tetragonal Sr2HfPbO6 (space group I4/m, tetragonal) by PBE (remark: doubtful: it includes the strain energy of another functional's geometry) => formation energy per atom -2.51 eV per atom
tetragonal rutile stannic oxide, biaxially strained by +1.2% in the (001) plane by LAK => V/N 12.4 Å^3/atom [experimental value: unstrained SnO2 (P42/mnm): volume 11.92 Å³/atom (diffraction)]
TiMoS3Se (space group P3m1), on the lattice of WMoS3Se by PBE => calculated E_gap 0.00 eV
C1b MnPtSn by PBEsol => D(E) averaged from about 0.2 eV below to about 0.2 eV above EF 0.624 states/eV per atom, average Fermi velocity 5.069 10⁵ m/s, near-EF spin polarization -20.80 %, highest spin moment of any atom 3.632 μ_B [experimental value: ordered moment 3.52 μB (cubic half-Heusler, for Mn, 2 K, powder neutron diffraction)]
cubic cuprous bromide (space group Pa-3, cubic), at 4 gigapascals by PBE (remark: without LO-TO splitting) => highest optical phonon frequency at Γ 213 cm-1 [experimental value: CuBr (F-43m) at ambient pressure: highest zone-centre phonon 135 cm⁻¹ (77 K, inelastic neutron scattering)]
tungsten disulphide, atomically thin sheet by PBEsol (remark: without LO-TO splitting) => highest optical phonon frequency at Γ 438 cm-1
CoAgAl2 (space group P4/mmm), -1% biaxial strain in the (001) plane by WC => net spin moment 0.12 μB/atom
LiCrS2 (space group C2/m), +1.6% biaxial strain in the (001) plane, other dimensions held by PBEsol => highest spin moment of any atom 2.696 μ_B, energy difference ΔE with respect to the unstrained lattice 3.987 meV atom⁻¹, mean in-plane stress σ∥ (positive = tensile) 2.783 GPa [experimental value: unstrained LiCrS2 (phase not stated): ordered moment 2.26 μB (for Cr, 4.2 K)]
Sn3Si (space group P-4m2) by PET-OMAD-S (machine-learned potential) => V/N 30.6 Å^3/atom
trigonal IrCuAl (space group P3m1, trigonal) by PET-OMat-S (machine-learned potential) (remark: without LO-TO splitting) => highest optical phonon frequency at Γ 350 cm-1
trigonal CdHgZn2S4 (space group P3m1, trigonal), biaxially strained by +2.4% in the (0001) plane by PBEsol (remark: without LO-TO splitting) => highest optical phonon frequency at Γ 324 cm-1
orthorhombic InAl3P2As2 (space group Pmm2, orthorhombic), (010) in-plane biaxial strain of +3%, no out-of-plane cell relaxation by PBEsol => frequency of the lowest Γ-point optical mode (negative values denote imaginary frequencies) 63.81 cm-1
tetragonal Al2AsSb (space group P-4m2, tetragonal), in the Ga2AsSb lattice by LDA => calculated smallest direct gap 1.135 eV
tetragonal GaAlP2 (space group P-4m2, tetragonal), biaxially strained by +1% in the (001) plane by TASK (remark: doubtful) => electron band mass 0.30 m_0
orthorhombic Ni3Pd (space group Cmmm, orthorhombic), at 16 gigapascals by WC => average Fermi velocity 2.892 10⁵ m/s, near-EF spin polarization -57.00 %, highest spin moment of any atom 0.658 μ_B
Al4P3Sb (space group Amm2) by r2SCAN => electron band mass 0.30 m_0